Within r2SCAN, cubic Zn2Ta (Fd-3m) is found to have a net moment of 0.00 μB per atom.

TlAuCl4 (C2/c) was studied in r2SCAN, averaged at 300 K, where its mean hole mass equals 2.14 mₑ.

LiSrGaN2 (P21/c) was studied in an optimally tuned hybrid (PBE-based, with a spin-orbit correction), where its computed excess of the least direct gap over the band gap, by the optimally tuned hybrid equals 0.00 eV.

Within r2SCAN, monoclinic W2PbRaO8 (C2) is found to have an energy above competing phases of 15 meV/atom.

BaBe2N2 (I4/mcm) (temperature: 300) was studied in PBEsol, where its share of the heat-carrying phonons' scattering that is by four-phonon collisions at 300 K by the Boltzmann equation in PBEsol equals 9 % and its free path beyond which half of the heat is carried at 300 K by the Boltzmann equation in PBEsol equals 14.6 nm.

Within derived from G₀W₀@r2SCAN, orthorhombic SnS (Pnma) is found to have a computed mismatch between the G0W0 gap and 0.8 eV of 0.49 eV.

Within r2SCAN+U, monoclinic Co2CaO4 (P2_1/m) is found to have a net moment of 0.00 μB per atom.

Within HSE06, monoclinic BaN3Cl (P2_1/m) is found to have a volume of 19.7 Å³ per atom.

cubic ZnBa2TeO6 (Fm-3m) was studied in r2SCAN, where its computed band gap equals 1.56 eV. In the lab, ZnBa2TeO6 (12-layer polytype, R-3m) shows a band gap of 3.52 eV (powder, UV-visible absorption).

HgAlS2 (C2/m) was studied in the Bethe-Salpeter equation (on r2SCAN's bands), where its binding energy of the lowest singlet exciton by the Bethe-Salpeter equation equals 0.437 eV, its height of the first bright exciton above the lowest singlet equals 0.000 meV, its total oscillator strength of the first bright exciton equals 2.72 per nm³, its best-polarised oscillator strength of the first bright exciton equals 8.1 per nm³ and its height of the lowest singlet exciton above the lowest triplet equals 364.3 meV.

Within an optimally tuned hybrid (PBE-based, with a spin-orbit correction), KScSe2 (R-3m) is found to have a computed excess of the least direct gap over the band gap, by the optimally tuned hybrid of 0.88 eV.

monoclinic V2NaRb3O7 (C2/m) was studied in HSE06, where its computed least direct gap equals 5.16 eV.

Within r2SCAN, triclinic NaC4N3 (P-1) is found to have an electronic permittivity by r2SCAN of 2.40.

Ta4PTe4 (P4/mcc) (element: Ta) was studied in PBEsol, where its field gradient Vzz at Ta equals 22.73 10²¹ V/m², its asymmetry η of the gradient at Ta equals 0.22, its quadrupole coupling of ¹⁸¹Ta equals 1741.9 MHz and its frequency of ¹⁸¹Ta's highest NQR line equals 371.5 MHz.

Within r2SCAN+rVV10, trigonal NbTa2S3Cl3 (P3m1) (temperature: 300) is found to have a mean lattice thermal conductivity with one isotope of each element at 300 K by the Boltzmann equation in r2SCAN of 49.29 W/(m K), a mean width of the phonons, as a share of their frequency, in r2SCAN with dispersion forces at 300 K of 0.3 %, a share of the heat-carrying phonons' scattering that is by four-phonon collisions at 300 K by the Boltzmann equation in r2SCAN of 3 % and a free path beyond which half of the heat is carried at 300 K by the Boltzmann equation in r2SCAN of 138.0 nm.

orthorhombic ZrCl4 (Cmmm) (temperature: 600, bands: hse06, doping: 20) was studied in Boltzmann transport at a constant relaxation time (r2SCAN's bands fitted to HSE06's, with spin-orbit coupling), where its Seebeck coefficient with 10²⁰ holes per cm³ at 600 K from the bands alone equals 370 μV/K, its conductivity mass with 10²⁰ holes per cm³ at 600 K equals 2.58 mₑ, its complexity factor with 10²⁰ holes per cm³ at 600 K equals 2.0, its peak power factor with holes at 600 K for 10 fs equals 31.4 μW/(cm K²), its peak power factor with holes at 600 K for 10 fs along the best axis equals 62.2 μW/(cm K²) and its ratio of the best axis's peak power factor with holes at 600 K to the worst axis's at that doping equals 4.8.

orthorhombic Sn2IF3 (C222_1) was studied in r2SCAN, where its volume equals 23.4 Å³ per atom. As measured, Sn2IF3 (Cmcm) has a volume of 22.97 Å³/atom (diffraction).

Within r2SCAN+rVV10, rhombohedral BeZnSi2O6 (R-3) is found to have a computed band gap of 4.72 eV.

rhombohedral InPt2S3 (R-3m) was studied in r2SCAN, where its net moment equals 0.00 μB per atom.

PbCN2 (Pnma) was studied in HSE06, where its computed least direct gap equals 2.87 eV.

monoclinic InSbTe3 (P2_1/m) was studied in r2SCAN+rVV10, where its energy of formation equals -0.26 eV per atom.

trigonal Ca8As (P-3m1) was studied in r2SCAN, where its density equals 1.73 g/cm³ and its cohesive energy equals 2.47 eV/atom.

rhombohedral Sn3Ca2Te5 (R-3m) was studied in HSE06, where its computed band gap equals 0.79 eV.

Within the learned potential PET-MAD, at its own relaxed structure and not DFT's, tetragonal GaTc6Hf (I4/mmm) is found to have a volume in a learned potential, at its own relaxed structure of 14.96 Å³ per atom, a formation energy in a learned potential, at its own relaxed structures of -0.245 eV per atom and an energy above rivals in a learned potential, at its own relaxed structures of 36 meV per atom.